Computed values

| crystal | symmetry | functional | cell volume per atom [Å^3/atom] | experiment |
|---|---|---|---|---|
| tetragonal KFeS$_{2}$ (potassium iron sulfide) | I$\bar{4}$m2 | DFT-r2SCAN | 22.5 | KFeS2 (C2/c): volume = 24.80 Å³/atom (diffraction) |
| Heusler Ni$_{2}$MnSn | Fm$\bar{3}$m | DFT-r2SCAN | 13.6 | volume = 13.85 Å³/atom (diffraction) |
| t-LiFeO$_{2}$ | Pna2$_{1}$ | r2SCAN+U | 11.0 | - |
| orthorhombic BaCoS$_{2}$ (barium cobalt sulfide) | Pmmn | DFT-r2SCAN | 22.9 | BaCoS2 (Cmme): volume = 23.35 Å³/atom (diffraction) |
| hexagonal intermetallic ScNi$_{4}$Al | P$\bar{6}$m2 | DFT-r2SCAN | 13.1 | - |
| tetragonal CaMn$_{2}$Si$_{2}$ (calcium manganese silicide) | I4/mmm | DFT-PBE | 16.2 | - |
| tetragonal La$_{2}$CuNiO$_{5}$ (lanthanum copper nickel oxide) | P4/mmm | DFT-r2SCAN | 12.5 | - |
| LaCoO2F | Pnma | DFT-r2SCAN | 12.8 | - |
| tetragonal MnMo$_{2}$Cl$_{6}$ (manganese molybdenum chloride) | P4$_{2}$/mmc | r2SCAN+U | 24.9 | - |
| tetragonal CsFe$_{2}$PTe | I4mm | DFT-r2SCAN | 25.7 | - |
| tetragonal Sr$_{2}$B$_{2}$O$_{5}$ | P4/nbm | DFT-r2SCAN | 11.9 | Sr2B2O5 (P21/c): volume = 13.56 Å³/atom (diffraction) |
| hexagonal Ta$_{3}$Ni$_{5}$Si (tantalum nickel silicide) | P6$_{3}$/mcm | DFT-r2SCAN | 12.8 | - |